Task: estimate the PET-MAD-S 1.6 (machine-learned potential) result for ordered Zr0.4Ti0.6N (space group I4/mmm, #139) (+1.5% (001) biaxial strain).
Answer: V/N 11.0 A^3/atom

As measured, unstrained BaS (Fm-3m) has a highest zone-centre phonon of 150 cm⁻¹ (infrared reflection TO mode).
Task: estimate the PBE result for BaS (space group P63/mmc, #194) (+2.4% strain along the [1-100] axis, no transverse cell relaxation) (remark: without LO-TO splitting).
Answer: top zone-centre optical mode 230 1/cm

Task: estimate the PBE+D3(BJ) result for TeSe (space group P3221, #154).
Answer: unit-cell parameter a 4.168 Å, unit-cell edge length c 11.13 Å, crystal density 6.148 g/cm³, average nearest-neighbour interatomic distance 2.679 Å, shortest Te–X distance (X in the first shell) 2.679 Å and longest Te–X distance (X = first-shell neighbor) 2.679 Å

Task: estimate the PBE result for PtSr2TeO6 (space group C2/m, #12) (remark: doubtful: it includes the strain energy of another functional's geometry).
Answer: formation enthalpy -1.66 eV/atom